Crystal, Space group, Case, Method, Remark, Result, measured
zinc-blende cadmium sulfide, -, [001]–[110] shear strain: +4.5%, DFT (r2SCAN), -, static k value 9.1, "unstrained CdS (P63mc): static permittivity = 9.02 (single crystal, 300 K, component for shear acoustic mode)"
Ir2Ag5, "C2/m, monoclinic", -, DFT (PBEsol), -, lowest optical phonon frequency at Γ (imaginary shown as negative) 78.47 cm⁻¹, -
In3PAs2, Cmc21, -, DFT (PBEsol), -, V/N 27.2 Å³ per atom, -
SnGe2SiO8, "P2/m, monoclinic", -, SCAN, doubtful: it includes the strain energy of another functional's geometry, E_form -2.07 eV atom⁻¹, -
Na2CrSnI6, "R3, rhombohedral", -, DFT (PBEsol), -, E_form -0.86 eV atom⁻¹, -
La2Sb, P4/nmm, -, DFT (PBEsol), -, "density of states N(E) averaged over approximately E_F ± 0.2 eV 1.229 states/eV per atom; Drude plasma energy ħω_p averaged over directions 2.719 eV; ħω_p,ab 3.020 eV; c-axis Drude plasma frequency 1.985 eV; ⟨ρλ⟩ (orientational average) 20.74 10⁻¹⁶ Ω m²; ρλ perpendicular to the c-axis 16.97 10⁻¹⁶ Ω m²", -
C49 zirconium disilicide, -, "(001) biaxial strain, ε = -3%", r2SCAN+rVV10, -, V/N 15.9 Å³ per atom, unstrained ZrSi2 (Cmcm): volume = 16.79 Å³/atom (diffraction)
In2GaTeSe2, "P3m1, trigonal", +1.6% [11-20] uniaxial strain, PET-OMAD-S+D3(BJ) (machine-learned potential), -, "elastic strain energy 1.047 meV per atom; uniaxial stress (+ tensile, − compressive) 0.809 GPa", -
LaAlTa2O8, "Imm2, orthorhombic", -, DFT (PBEsol), -, directional harmonic mean hole mass ⟨1/m_h*⟩⁻¹ 1.279 m0; Hill shear modulus 45.93 GPa; VRH-averaged elastic modulus E 125.2 GPa; Poisson's ratio (Voigt–Reuss–Hill average) 0.363; longitudinal sound velocity v_l (polycrystalline) 5.541 km s⁻¹, -
rhombohedral zinc indium sulfide, -, "(0001) biaxial strain, ε = +1.5%", r2SCAN+D3(BJ)-ATM, -, calculated smallest direct gap 0.578 eV, "ZnIn2S4 (R3m): optical gap = 2.99 eV (from a fit that assumes a direct allowed transition, at 91 K, by optical absorption, on a single crystal)"
ZrNbVW, "F-43m, cubic", in the TiNbVW lattice, DFT-LDA, -, calculated energy gap 0.00 eV, -
Ti3Ru3GeSi2, P-62m, -, OFR2, -, E_form -0.73 eV atom⁻¹, -
CdHg2Zn2Se5, "Imm2, orthorhombic", -, DFT (PBEsol), -, Hill shear modulus 18.68 GPa; VRH-averaged elastic modulus E 50.46 GPa; Poisson's ratio (Voigt–Reuss–Hill average) 0.351; longitudinal sound velocity v_l (polycrystalline) 3.497 km s⁻¹; v_t (polycrystal) 1.676 km s⁻¹; Debye temperature Θ_D from the average sound velocity 189.5 K, -
Li3RhO4, "Cmmm, orthorhombic", "(010) biaxial strain, ε = -2%", DFT-LDA, -, net spin moment 0.00 μ_B/atom, -
Mn5Hg3S8, "P3m1, trigonal", -, WC, not the ground state; doubtful: it includes the strain energy of another functional's geometry, E_form -0.41 eV atom⁻¹, -
AuAg, "P-3m1, trigonal", -, DFT (PBEsol), -, ρλ perpendicular to the c-axis 7.922 10⁻¹⁶ Ω m²; c-axis resistivity–mean free path product 11.42 10⁻¹⁶ Ω m², -